Simulation summary

rutile MgF2 [P42/mnm]
functional: DFT-r2SCAN
elastic constant C11: 144 GPa
elastic constant C12: 95.2 GPa
elastic constant C13: 65.2 GPa
elastic constant C33: 208 GPa
elastic constant C44: 56.6 GPa
elastic constant C66: 102 GPa
expt.: C11 = 140 GPa (single crystal, at 273 or 293 K), C12 = 88 GPa (single crystal), C13 = 63.5 GPa (298 K, ultrasonic pulse superposition), C33 = 204.9 GPa (single crystal, 300 K), C44 = 55.4 GPa (single crystal), C66 = 95.5 GPa (tetragonal, single crystal, 298 K)

monoclinic barium chromium oxide Ba5Cr5O14 [#12]
functional: r2SCAN+U
elastic constant C11: 185 GPa
elastic constant C12: 69.0 GPa
elastic constant C13: 61.2 GPa
elastic constant C22: 185 GPa
elastic constant C23: 62.6 GPa
elastic constant C33: 236 GPa

hexagonal Ti6Ge2Si [#189]
functional: DFT-r2SCAN
elastic constant C11: 266 GPa
elastic constant C12: 86.9 GPa
elastic constant C13: 99.6 GPa
elastic constant C33: 189 GPa
elastic constant C44: 97.6 GPa

Hf3Cu2Zn7 [R-3m]
functional: DFT-r2SCAN
elastic constant C11: 205 GPa
elastic constant C12: 86.4 GPa
elastic constant C13: 92.3 GPa
elastic constant C33: 212 GPa
elastic constant C44: 68.0 GPa
elastic constant C14: -0.5 GPa

orthorhombic yttrium aluminum silicide Y2AlSi [#26]
functional: DFT-r2SCAN
elastic constant C11: 164 GPa
elastic constant C12: 32.8 GPa
elastic constant C13: 50.6 GPa
elastic constant C22: 162 GPa
elastic constant C23: 44.7 GPa
elastic constant C33: 135 GPa

monoclinic manganese arsenide Mn2As3 [#12]
functional: DFT-r2SCAN
elastic constant C11: 95.3 GPa
elastic constant C12: 40.7 GPa
elastic constant C13: 27.8 GPa
elastic constant C22: 106 GPa
elastic constant C23: 45.4 GPa
elastic constant C33: 144 GPa

tetragonal intermetallic MgAl4 [#87]
functional: DFT-r2SCAN
elastic constant C16: -6.4 GPa

triclinic strontium silver indium fluoride SrAg2InF8 [#2]
functional: DFT-r2SCAN
elastic constant C11: 56.3 GPa
elastic constant C12: 43.4 GPa
elastic constant C13: 51.6 GPa
elastic constant C22: 121 GPa
elastic constant C23: 54.3 GPa
elastic constant C33: 133 GPa

V6MoRu [P4/mmm]
functional: DFT-r2SCAN
elastic constant C11: 299 GPa
elastic constant C12: 224 GPa
elastic constant C13: 157 GPa
elastic constant C33: 361 GPa
elastic constant C44: 41.1 GPa
elastic constant C66: 105 GPa

triclinic SrCa7Mn7TiO23 [#1]
functional: r2SCAN+U
elastic constant C44: 93.2 GPa
elastic constant C55: 89.9 GPa
elastic constant C66: 97.0 GPa
elastic constant C14: 1.1 GPa
elastic constant C15: -2.2 GPa
elastic constant C16: 3.7 GPa

AgIrF5 [C2/c]
functional: DFT-r2SCAN
elastic constant C11: 57.7 GPa
elastic constant C12: 13.2 GPa
elastic constant C13: 38.2 GPa
elastic constant C22: 34.9 GPa
elastic constant C23: 22.9 GPa
elastic constant C33: 71.6 GPa

tetragonal intermetallic MnPd5Al [#123]
functional: DFT-r2SCAN
elastic constant C11: 198 GPa
elastic constant C12: 108 GPa
elastic constant C13: 137 GPa
elastic constant C33: 179 GPa
elastic constant C44: 67.6 GPa
elastic constant C66: 66.3 GPa

Pd2Au3Sn2 [C2/m]
functional: DFT-r2SCAN
elastic constant C44: 37.1 GPa
elastic constant C55: 21.8 GPa
elastic constant C66: 20.5 GPa
elastic constant C15: 18.7 GPa
elastic constant C25: 8.4 GPa
elastic constant C35: 17.7 GPa

(C4H10O2N)Cl·H2O [P1]
functional: r2SCAN+rVV10
elastic constant C45: -2.3 GPa
elastic constant C46: 0.2 GPa
elastic constant C56: -1.3 GPa

triclinic Cs4Th2(P2S6)3 [#2]
functional: r2SCAN+rVV10
elastic constant C44: 13.3 GPa
elastic constant C55: 8.1 GPa
elastic constant C66: 11.1 GPa
elastic constant C14: 0.6 GPa
elastic constant C15: -1.0 GPa
elastic constant C16: -1.4 GPa

Ti5VC4 [C2/m]
functional: DFT-r2SCAN
elastic constant C46: 18.4 GPa